Calculated properties

[GGA-PBEsol] fluorite-type AuIn2: atomic volume = 23.2 Å^3/atom; vs experiment: volume 22.91 Å³/atom (diffraction)
[r²SCAN] D022 NbPd3: atomic volume = 15.3 Å^3/atom; vs experiment: volume 15.01 Å³/atom (diffraction)
[PBE+D4] face-centered cubic aluminum, +1.5% biaxial (001) strain at constant perpendicular cell length: resistivity–mean free path product in the basal plane = 4.959 10⁻¹⁶ Ω m², ρλ along the c-axis = 5.154 10⁻¹⁶ Ω m²
[GGA-PBE] W (tungsten) in Im-3m, biaxial ε_∥ = -3%, (001) plane: mean density of states in a window of roughly ±0.2 eV centred on E_F = 0.475 states/eV per atom, average Fermi velocity = 8.257 10⁵ m/s, energy relative to the unstrained structure = 55.65 meV atom⁻¹, average in-plane stress (tensile positive) = -18.68 GPa, directionally averaged bare plasma frequency = 8.264 eV, ħω_p,ab = 8.360 eV; vs experiment: unstrained W (Im-3m): plasma energy 6.4 eV